[DFT (PBE)] Hf2Nb (P-3m1, trigonal): volume = 21 Å³ per atom
[DFT (PBE)] Al2GaAs3 (I-4m2, tetragonal), +3% biaxial strain parallel to (110): volume = 24 Å³ per atom
[DFT (PBEsol)] TiRuAs (P-62m, hexagonal), under 2 GPa pressure: volume = 15 Å³ per atom
[PW91] cubic GeTe: volume = 27 Å³ per atom [experiment: volume = 27.27 Å³/atom (diffraction)]
[PET-OMat-S (machine-learned potential)] ordered In0.2Ga0.8As0.5Sb0.5 (Cm, monoclinic), -2% biaxial strain parallel to (001): volume = 27 Å³ per atom
[rigid-ion Morse (force field)] akimotoite (MgSiO3) (R-3, rhombohedral): volume = 9 Å³ per atom [experiment: volume = 8.75 Å³/atom (diffraction)]
[PET-MAD-S 1.6 (machine-learned potential)] ordered Hf0.375Ti0.625Si (Pm, monoclinic), +1% biaxial strain parallel to (001): volume = 16 Å³ per atom
[vdW-DF2] ordered PbZr0.5Hf0.5O3 (Cm, monoclinic): volume = 16 Å³ per atom